Simulation summary

At the r2SCAN+U level, K2UI4Br2 in C2/m shows a volume of 43.0 Å^3/atom.

At the r2SCAN+rVV10 level, SmAsTe in Pnma shows a volume of 26.1 Å^3/atom. As measured, it has a volume of 25.89 Å³/atom (293 K, diffraction).

At the DFT-r2SCAN level, La₂Ir₃Pd₂B₄ in Fmmm shows a volume of 14.7 Å^3/atom.

At the DFT-r2SCAN level, CuHgSBr in Pbam shows a volume of 23.7 Å^3/atom. In experiments on CuHgSBr (Pbam), the volume is 23.72 Å³/atom (diffraction).

According to r2SCAN+rVV10, RbBe₂ScCl₈ in R3̄ has a volume of 23.1 Å^3/atom.

According to DFT-r2SCAN, RbEuF₃ in R3̄c has a volume of 20.4 Å^3/atom.

According to DFT-r2SCAN, ScAu₄In in C2/m has a volume of 18.7 Å^3/atom.

At the r2SCAN+U level, Mn₃O₂F₆ in P1̄ shows a volume of 11.3 Å^3/atom.

According to r2SCAN+rVV10, Ba₂CaIn₂Bi₄ in C2/m has a volume of 34.7 Å^3/atom.

At the DFT-r2SCAN level, Pt₅TlSi in P4/mmm shows a volume of 16.2 Å^3/atom.

At the DFT-r2SCAN level, ScMgSn in P6₃/mmc shows a volume of 21.9 Å^3/atom.

According to DFT-r2SCAN, AgMgF₆ in P3̄1c has a volume of 12.2 Å^3/atom.

According to r2SCAN+rVV10, Th₃Bi₄ in I4̄3d has a volume of 31.8 Å^3/atom.

At the DFT-r2SCAN level, LaScPd2Ge2 in P-3m1 shows a volume of 19.9 Å^3/atom.

According to DFT-r2SCAN, Mg₂PtIn in P6₃/mmc has a volume of 19.6 Å^3/atom.

At the r2SCAN+U level, MnF3 in P42/mnm shows a volume of 12.7 Å^3/atom. Measurements on MnF3 (C2/c) find a volume of 12.55 Å³/atom (diffraction).

According to r2SCAN+rVV10, K2TlInBr4 in P2/m has a volume of 35.5 Å^3/atom.

At the DFT-r2SCAN level, Sr2CdZnO2S2 in P3m1 shows a volume of 20.4 Å^3/atom.

At the DFT-r2SCAN level, SrLaPtAu in Amm2 shows a volume of 27.0 Å^3/atom.

At the DFT-r2SCAN level, L21 Ni₂HfGa shows a volume of 13.7 Å^3/atom. In experiments on it, the volume is 13.81 Å³/atom (diffraction).

At the DFT-r2SCAN level, Mg₁₇RhZn₁₁ in Cm shows a volume of 18.0 Å^3/atom.

According to DFT-r2SCAN, LaZn₂Al₆ in P4/mmm has a volume of 18.2 Å^3/atom.

At the DFT-r2SCAN level, Mg₂NiCu₅ in P4/mmm shows a volume of 12.7 Å^3/atom.

At the DFT-r2SCAN level, RhPd₂Ga₈ in C2/m shows a volume of 16.2 Å^3/atom.